Computed values

Q: What does PBE0@PBE give for thiogallate-type Al2CdSe4 (+2.4% (001) biaxial strain)?
A: The calculated E_gap is 3.6 eV.
In the lab, unstrained Al2CdSe4 (I-4) shows a band gap of 3.07 eV (single crystal, 85 K, transmittance and reflectance).

Q: What does HSE06@PBE give for ZnGeN2 (R-3m) (+0.5% (10-10) biaxial strain)?
A: The calculated E_gap is 1.8 eV.
As measured, unstrained ZnGeN2 (Pna21) has a band gap of 3.3 eV (approximate value).

Task: estimate the WC result for a nanosheet of ordered In0.5Ga0.5S (strained +2% along both in-plane axes).
Answer: electron effective mass m* 0.21 m_e

Q: What does GGA-PBE give for LuGaAl2O6 (lutetium gallium aluminum oxide) (R3)?
A: The volume is 10 Å^3/atom.